Simulation summary

We ran hybrid DFT (HSE06) on Nb2Cr2CN2 (Imm2, #44) and found that its calculated VBM–CBM gap is 0.0 eV.
We ran hybrid DFT (HSE06) on permingeatite (Cu3SbSe4) (-1% uniaxial strain along [001]) and found that its calculated VBM–CBM gap is 0.0 eV. In experiments on unstrained Cu3SbSe4 (I-42m), the band gap is 0.3 eV (polycrystal, Goldsmid-Sharp thermal gap from the measured Seebeck maximum).
When ZrAgAl (P-62m, #189) (on the lattice of ZrPtAl) is calculated with OFR2 (remark: doubtful: it relaxed to a cell whose proportions differ from the given one's by over 8%), the calculated VBM–CBM gap is 0.0 eV.
We ran M06-HF on Sc2C3N6 (R-3c, #167) and found that its calculated VBM–CBM gap is 10.7 eV.
We ran DFT (r2SCAN) on ScInS2 (R3m, #160) (at 2 GPa) and found that its calculated VBM–CBM gap is 0.4 eV.
We ran hybrid DFT (HSE06) on Tl2MnSiTe4 (I-42m, #121) and found that its calculated VBM–CBM gap is 1.1 eV.
We ran DFT-PBEsol on Mg2SnS2Te (I4/mmm, #139) and found that its calculated VBM–CBM gap is 0.0 eV.
When SnSiSSe3 (P21/m) (on the lattice of SnGeSSe3) is calculated with HSE12, the calculated VBM–CBM gap is 1.6 eV.
We ran RS-DDH on brookite titanium dioxide (+1.8% shear strain between [001] and [100]) and found that its calculated VBM–CBM gap is 3.7 eV. Measurements on unstrained TiO2 (brookite, Pbca) find a band gap of 3.0 eV.
We ran evGW0@r2SCAN on LiIn5S4Se4 (P-42m, #111) (+2% uniaxial strain along [110]) and found that its calculated VBM–CBM gap is 2.3 eV.
We ran DFT (r2SCAN) on VIrGe (P-42m, #111) and found that its calculated VBM–CBM gap is 0.0 eV.
When alpha-CsReO4 (I41/amd) (at 2 GPa) is calculated with r2SCAN0, the calculated VBM–CBM gap is 6.7 eV.
We ran RS-DDH on krypton (P63/mmc, #194) and found that its calculated VBM–CBM gap is 11.9 eV. In experiments on Kr (solid), the band gap is 11.6 eV (ionization to conduction band bottom).
When C4H9PO4Se (Pc, #7) is calculated with HSE06+D3, the calculated VBM–CBM gap is 5.0 eV.
We ran DFT (LDA) on ScAsS4 (I-4) and found that its calculated VBM–CBM gap is 0.6 eV.
When Fe2Au5Si (Pbam, #55) (on the lattice of Fe2Rh5Si) is calculated with hybrid DFT (HSE06), the calculated VBM–CBM gap is 0.0 eV.